HSEsol gives N₂NbOSc (Cmmm) a computed E_gap of 2.16 eV.

GGA-PBEsol gives O₃SrTi (P4mm) a theoretical density of 5.146 g/cm^3, a mean NN distance of 2.078 angstrom, a lattice parameter along the a axis of 3.893 angstrom, a c-axis length of 3.906 angstrom and an average distance from the Sr site to its 8 nearest neighbors of 2.734 angstrom. As measured, O3SrTi (isometric, Pm-3m) has a density of 5.13 g/cm³ (single crystal).

PBE0+D4+SOC predicts that Se (P3₁21) has a computed direct gap Eg,dir of 1.484 eV. Experiment gives it a smallest direct gap of 1.95 eV (at an unstated temperature).

PBEsol+U predicts that Cu4ScGa3O8 (P-3m1) has a computed direct gap Eg,dir of 1.937 eV.

LAK gives D022-Ga₃Ti a density of states N(E) averaged over approximately EF ± 0.2 eV of 0.314 states/eV per atom and a mean Fermi velocity ⟨vF⟩ of 6.288 10⁵ m/s.

PET-OMat-S+D3(BJ) (machine-learned potential) predicts that Al₆O₁₂Te (R-3) (remark: without LO-TO splitting) has a highest-frequency Γ mode without LO–TO splitting of 792 cm⁻¹.

PBE0@PBE gives ordered Ba₀.₅Sr₀.₅HfO₃ (Fm-3m) a computed E_gap of 6.17 eV.

r2SCAN+rVV10 predicts that Ba2ZrGeO6 (Amm2) has a formation energy of -3.06 eV/atom.